Computed values

compound  symmetry  case  method  result  experiment
ordered SnS0.5Se1.5  -  nanosheet  HSEsol  E_vac − E_VBM 6.6 eV  -
monoclinic ordered GeSe0.375Te0.625  Cm  +3% (001) biaxial strain, out-of-plane dimension fixed  PBEsol  strain energy Es 12.19 meV atom⁻¹; average in-plane stress (tensile positive) 2.636 GPa  -
hexagonal Ir2Co3Cr3  P-6m2  -  SevenNet-l3i5 (machine-learned potential)  volume per atom 12 Å3/atom  -
tetragonal CoLa2O4  I4/mmm  +2.4% (001) biaxial strain, out-of-plane dimension fixed  PBEsol  average distance from each atom to its closest neighbor 2.142 angstrom; minimum distance from O to its nearest neighbors 1.928 angstrom; longest O bond length in the first coordination shell 2.337 angstrom  -
orthorhombic ordered Nb0.75Ta0.25O2  Cmmm  -  SevenNet-0 (machine-learned potential)  modulus of rigidity (Hill average) 64.90 GPa; VRH Young's modulus 177.1 GPa; ν (Hill average) 0.364; longitudinal sound speed in the polycrystalline material 6.762 km s⁻¹; transverse sound velocity vt of the polycrystalline aggregate 3.123 km s⁻¹; ΘD (elastic) 454.7 K  -
hexagonal Ag2O  P-3m1  uniaxial [11-20] strain of +2%  PBE  volume per atom 15 Å3/atom  unstrained Ag2O (Pn-3m): volume 17.98 Å³/atom (diffraction)
tetragonal NbZrHfVO8  I-4  under 1.5 GPa  r2SCAN  volume per atom 11 Å3/atom  -
orthorhombic Nb2Se5  Pmm2  -  MACE-MPA-0 (machine-learned potential)  formation energy from the elements -0.4 eV per atom  -
trigonal AlIn5P6  P3m1  -  PBE  volume per atom 25 Å3/atom  -
smithsonite (ZnCO3)  R-3c  -  PBE  volume per atom 10 Å3/atom  volume 9.39 Å³/atom (diffraction)
cubic Ag3LiCl4  P-43m  -  PET-OMat-S (machine-learned potential)  formation energy from the elements -0.9 eV per atom  -
rock-salt ZrC  -  -  PBE  density of states N(E) averaged over approximately EF ± 0.2 eV 0.153 states/eV per atom; average electron speed at the Fermi level 5.657 10⁵ m/s  -
MoPt5  Cm  +1% biaxial strain in the (001) plane  MACE-MPA-0 (machine-learned potential)  strain energy Es 2.190 meV atom⁻¹; average in-plane stress (tensile positive) 2.138 GPa  -
stannite ZnCu2GeSe4  -  under 2 GPa  LDA  volume per atom 21 Å3/atom  ZnCu2GeSe4 (I-42m) at ambient pressure: volume 21.73 Å³/atom (diffraction)
BaSrHf2O6  Amm2  +2% biaxial strain in the (001) plane  LDA  conduction-band effective mass 0.45 mₑ  -
NbTaPdSe6  -  nanosheet, same cell size and shape as PdTaNbS6  rVV10  work function Φ 5.0 eV  -